Calculated properties

In3GaPSb3 (Pmm2)
functional: r²SCAN+D3(BJ)-ATM
remark: doubtful: the gap is so narrow that the bands may be crossed or inverted
calculated direct gap Eg,dir: 0.067 eV

BN (Fmm2)
functional: vdW-DF-cx
mean atomic volume: 8.7 Å³ per atom
expt.: BN (F-43m): volume = 5.91 Å³/atom (diffraction)

Al2Ni (Fm-3m, no. 225), at the lattice parameters of Al2Cu
functional: DFT-PBEsol
calculated bandgap energy: 0.00 eV

HgGaTe2 (P-6m2, no. 187)
functional: PBE+D3(BJ)
crystal density: 6.539 g/cm3
nearest-neighbor distance averaged over all atoms: 2.682 Å
unit-cell parameter a: 4.426 Å
lattice constant c: 15.74 Å
mean distance between the mercury site and the 4 closest atoms: 2.791 Å
expt.: HgGaTe2 (tetragonal): density = 7.31 g/cm³ (X-ray density)

hcp aluminium
functional: DFT (r2SCAN)
mean atomic volume: 16.0 Å³ per atom
expt.: Al (Fm-3m): volume = 16.60 Å³/atom (diffraction)

MoReTe4 (P-6m2, no. 187)
functional: DFT (r2SCAN)
magnetization M: 0.16 Bohr magnetons per atom

Sn2Ge2SeTe3 (Pm, no. 6), uniaxial strain ε = -0.75% along [100]
functional: GW (G0W0 from PBE)
calculated direct gap Eg,dir: 0.575 eV

CuZn5O6 (Cm, no. 8)
functional: DFT-PBE
mean atomic volume: 12.3 Å³ per atom

TaWMo2S8 (P3m1)
functional: rev-vdW-DF2
remark: doubtful
DOS within ~0.4 eV of EF: 0.175 states/eV per atom

Na5NiSO2 (P4/mmm, no. 123), biaxially strained by -2% in the (100) plane
functional: DFT-PBEsol
mean atomic volume: 17.9 Å³ per atom
expt.: unstrained Na5NiSO2 (P4/mmm): volume = 18.99 Å³/atom (diffraction)

CsInNb2O7 (P4/mmm)
functional: DFT (r2SCAN)
electron band mass: 0.74 m0

SnGeO4 (P-3m1, no. 164), biaxially strained by +2% in the (0001) plane
functional: GW (G0W0 from PBE)
calculated bandgap energy: 2.10 eV

LuScTa2O8 (I-4)
functional: DFT-PBE
electron band mass: 2.72 m0

Sn2CSi5 (Cmm2, no. 35), at p = 3 GPa
functional: DFT (LDA)
mean atomic volume: 19.4 Å³ per atom

CuIn3 (Immm, no. 71)
functional: r²SCAN+rVV10
remark: doubtful
⟨vF⟩: 11.19 10⁵ m/s

Ba2ZrSnO6 (P4/mmm), +2.4% biaxial strain in the (110) plane
functional: SevenNet-0 (machine-learned potential)
total energy per atom referenced to zero strain: 14.86 meV per atom
mean in-plane stress (negative in compression): 6.300 GPa

Tl3IrF6 (Fm-3m, no. 225)
functional: DFT-PBEsol
calculated bandgap energy: 1.16 eV

GeAs2S2Te2 (Imm2, no. 44)
functional: DFT (r2SCAN)
remark: doubtful: the gap is so narrow that the bands may be crossed or inverted
calculated direct gap Eg,dir: 0.112 eV

CaLaAl2O6 (Fm-3m)
functional: DFT-PBE
DOS within ~0.2 eV of EF: 0.501 states/eV per atom
arithmetic mean of the Voigt and Reuss shear moduli: 95.57 GPa
Young's modulus (Voigt–Reuss–Hill average): 242.6 GPa
elastic tensor component C11: 285.3 GPa
elastic tensor component C12: 120.4 GPa
elastic tensor component C44: 105.5 GPa

InHgS (P4/mmm)
functional: PET-MAD-S 1.6 (machine-learned potential)
arithmetic mean of the Voigt and Reuss shear moduli: 9.82 GPa
Young's modulus (Voigt–Reuss–Hill average): 26.79 GPa
highest Γ-point phonon frequency of the simulation cell: 211.2 1/cm

MnRu4 (R-3m, no. 166), at the lattice parameters of MnFe4
functional: LDA (VWN)
DOS within ~0.2 eV of EF: 0.803 states/eV per atom

Sr3SeTe2 (P-6m2, no. 187)
functional: PBEsol+D3(BJ)
mean atomic volume: 32.7 Å³ per atom

δ′-dititanium nitride (I4_1/amd, no. 141), biaxially strained by +3% in the (001) plane
functional: GFN1-xTB (tight binding)
mean atomic volume: 12.4 Å³ per atom
expt.: unstrained Ti2N (I41/amd): volume = 12.58 Å³/atom (diffraction)

zinc(II) sulfide (P6_3/mmc, no. 194)
functional: hybrid DFT (HSE06)
calculated direct gap Eg,dir: 3.121 eV
expt.: ZnS (zincblende, F-43m): band gap = 3.85 eV (19 K, measured value quoted from literature)

lanthanum(III) oxide (P6/mmm, no. 191)
functional: DFT-PBE
unit-cell parameter a: 6.367 Å
lattice constant c: 3.285 Å
crystal density: 4.692 g/cm3
nearest-neighbor distance averaged over all atoms: 2.465 Å
expt.: La2O3 (P-3m1): density = 6.51 g/cm³ (theoretical full density)

ZrHfGe2Si2 (C2, no. 5), [001] axis strained by -2.25%, remaining dimensions unchanged
functional: DFT-PBEsol
DOS within ~0.2 eV of EF: 0.304 states/eV per atom
total energy per atom referenced to zero strain: 9.320 meV per atom
applied uniaxial stress (σ > 0 for tension): -7.931 GPa

MgSnN2 (P3m1), at 4 GPa
functional: DFT-PBEsol
remark: without LO-TO splitting
top zone-centre optical mode: 674 1/cm

Sc2PBr2Cl (Pmmm)
functional: DFT-PBE
DOS within ~0.2 eV of EF: 0.336 states/eV per atom

Ni3Fe (C2/m, no. 12)
functional: WC
DOS within ~0.2 eV of EF: 1.168 states/eV per atom
⟨vF⟩: 2.559 10⁵ m/s
spin polarisation in the vicinity of the Fermi level: -71.34 %
highest spin magnetic moment among all atomic sites: 2.614 Bohr magnetons
expt.: Ni3Fe (Pm-3m): ordered moment = 2.97 μB (for Fe, neutron diffraction)

NiHgSi4 (P4/mmm, no. 123), at p = 6 GPa
functional: PBE+SOC
DOS within ~0.2 eV of EF: 0.434 states/eV per atom

Pb2ZrNbO6 (P4/mmm), at 4 GPa
functional: DFT-PBEsol
mean atomic volume: 13.4 Å³ per atom

Ge2SSe (Pmn2_1, no. 31), +1.6% (010) biaxial strain, out-of-plane dimension fixed
functional: rev-vdW-DF2
hole effective mass mh* harmonically averaged over directions: 0.389 m0
total energy per atom referenced to zero strain: 3.081 meV per atom
mean in-plane stress (negative in compression): 1.465 GPa